Computed values

Calculations on CuInTe$_{2}$ (copper indium telluride) in I$\bar{4}$2d with BEEF-vdW yield an elastic stiffness c33 of 53.1 GPa, an elastic stiffness c44 of 24.1 GPa and an elastic stiffness c66 of 24.6 GPa. Calculations on ReB4 in P63/mmc with rev-vdW-DF2 yield an elastic stiffness c33 of 1005 GPa, an elastic stiffness c44 of 170 GPa and an elastic stiffness c66 of 221 GPa. Calculations on ZnSe (zinc selenide) with BEEF-vdW yield an elastic stiffness c33 of 74.7 GPa, an elastic stiffness c44 of 35.8 GPa and an elastic stiffness c66 of 35.8 GPa. When ZnSe (F-43m) is measured, the C44 is 39.84 GPa (cubic, single crystal, 300 K, ultrasonic). Calculations on rutile-type iron(II) fluoride with r²SCAN yield an elastic stiffness c33 of 183 GPa, an elastic stiffness c44 of 36.2 GPa and an elastic stiffness c66 of 81.4 GPa. As measured, it has a C33 of 184 GPa (1.5 K). With B3LYP, we obtain for rocksalt lithium chloride an elastic stiffness c33 of 46.7 GPa, an elastic stiffness c44 of 26.1 GPa and an elastic stiffness c66 of 26.1 GPa. Experiment gives LiCl (Fm-3m) a C44 of 24.69 GPa (300 K). With PBE+D3, we obtain for parascandolaite (potassium magnesium fluoride) an elastic stiffness c33 of 133 GPa, an elastic stiffness c44 of 45.7 GPa and an elastic stiffness c66 of 45.7 GPa. When it is measured, the C44 is 49.83 GPa. Calculations on TbPO4 in I41/amd with optB88-vdW yield an elastic stiffness c33 of 359 GPa, an elastic stiffness c44 of 71.6 GPa and an elastic stiffness c66 of 15.4 GPa. Calculations on goslarite (ZnSO$_{4}$·7H$_{2}$O) with BLYP yield an elastic stiffness c33 of 29.3 GPa, an elastic stiffness c44 of 10.2 GPa and an elastic stiffness c66 of 16.2 GPa. With HSE06, we obtain for CoP in Pnma an elastic stiffness c33 of 352 GPa, an elastic stiffness c44 of 108 GPa and an elastic stiffness c66 of 122 GPa. With BLYP, we obtain for Fe$_{3}$Si (triiron silicide) in Fm$\bar{3}$m an elastic stiffness c33 of 248 GPa, an elastic stiffness c44 of 110 GPa and an elastic stiffness c66 of 110 GPa. When it is measured, the C44 is 135 GPa (single crystal, 293 K, ultrasonic). Calculations on filled skutterudite Ru$_{4}$PrP$_{12}$ with BEEF-vdW yield an elastic stiffness c33 of 284 GPa, an elastic stiffness c44 of 102 GPa and an elastic stiffness c66 of 102 GPa. Calculations on spinel cadmium chromium selenide in Fd$\bar{3}$m with revTPSS yield an elastic stiffness c33 of 91.8 GPa, an elastic stiffness c44 of 33.1 GPa and an elastic stiffness c66 of 33.1 GPa. Calculations on CuSe3Br in Pmna with HSE06 yield an elastic stiffness c33 of 42.8 GPa, an elastic stiffness c44 of 12.0 GPa and an elastic stiffness c66 of 5.1 GPa. Calculations on ZrSi$_{2}$ (zirconium disilicide) in Cmcm with HSE06+D3 (remark: perhaps far from converged in the k-mesh) yield an elastic stiffness c33 of 340 GPa, an elastic stiffness c44 of 135 GPa and an elastic stiffness c66 of 139 GPa. With PBE, we obtain for monoclinic europium phosphate an elastic stiffness c33 of 135 GPa, an elastic stiffness c44 of 45.0 GPa and an elastic stiffness c66 of 43.7 GPa. Calculations on chalcopyrite CdGeAs2 in I-42d with revPBE yield an elastic stiffness c33 of 66.7 GPa, an elastic stiffness c44 of 35.3 GPa and an elastic stiffness c66 of 33.1 GPa. In experiments on CdGeAs2 (I-42d), the C33 is 86.6 GPa (single crystal), the C44 is 43.2 GPa (single crystal) and the C66 is 42.3 GPa (single crystal).